Calculations on nickel iron oxide (NiFe3O6) (P21, #4) with r2SCAN+U yield a max. atomic moment of 3.87 Bohr magnetons, a saturation magnetic polarisation Js of 0.00 T and an energy of the lowest non-ferromagnetic order relative to the ferromagnetic state of -157 meV per magnetic atom.
With r2SCAN+U, we obtain for calcium copper oxide (CaCu2O3) (Pmmn, #59) a max. atomic moment of 0.60 Bohr magnetons, a saturation magnetic polarisation Js of 0.00 T and an energy of the lowest non-ferromagnetic order relative to the ferromagnetic state of -121 meV per magnetic atom. Experiment gives it an ordered moment of 0.2 μB (for Cu).
With r2SCAN meta-GGA, we obtain for Sc2Co3Ni5 (C2/m) a max. atomic moment of 1.84 Bohr magnetons, a saturation magnetic polarisation Js of 0.56 T, a magnitude of the spin polarisation of the Fermi-level density of states of 52 % and an energy of the lowest non-ferromagnetic order relative to the ferromagnetic state of 11 meV per magnetic atom.
Calculations on lutetium titanium oxide (LuTiO3) (Cc, #9) with r2SCAN+U yield a max. atomic moment of 0.67 Bohr magnetons, a saturation magnetic polarisation Js of 0.00 T and an energy of the lowest non-ferromagnetic order relative to the ferromagnetic state of -3 meV per magnetic atom.
Calculations on NaCaAlIrO6 (P4/n, #85) with r2SCAN meta-GGA yield a max. atomic moment of 1.00 Bohr magnetons, a saturation magnetic polarisation Js of 0.00 T and an energy of the lowest non-ferromagnetic order relative to the ferromagnetic state of -132 meV per magnetic atom.
Calculations on Pt2SnVSe6 (Pm) with r2SCAN+rVV10 (remark: the magnetic order is undecided) yield a max. atomic moment of 1.61 Bohr magnetons, a saturation magnetic polarisation Js of 0.07 T, a magnitude of the spin polarisation of the Fermi-level density of states of 54 % and an energy of the lowest non-ferromagnetic order relative to the ferromagnetic state of 0.0 meV per magnetic atom.
Calculations on CoFeIn2GaO7 (P63mc, #186) with r2SCAN+U yield a max. atomic moment of 3.83 Bohr magnetons, a saturation magnetic polarisation Js of 0.00 T and an energy of the lowest non-ferromagnetic order relative to the ferromagnetic state of -113 meV per magnetic atom.
Calculations on YMnO3 (P63cm) with r2SCAN+U (remark: the magnetic order is undecided) yield a max. atomic moment of 3.27 Bohr magnetons, a saturation magnetic polarisation Js of 0.25 T and an energy of the lowest non-ferromagnetic order relative to the ferromagnetic state of -15 meV per magnetic atom. Experimentally, YMnO3 (P63cm) has an ordered moment of 3.24 μB (hexagonal, for Mn, 6 K, neutron powder diffraction). Experimentally, YMnO3 (hexagonal, P63cm) has a saturation moment per atom of 0.04 μB (in a saturating field, average per Mn over oxygen-deficient strained film on Al2O3 with coexisting ferromagnetic and antiferromagnetic regions, SQUID magnetometry).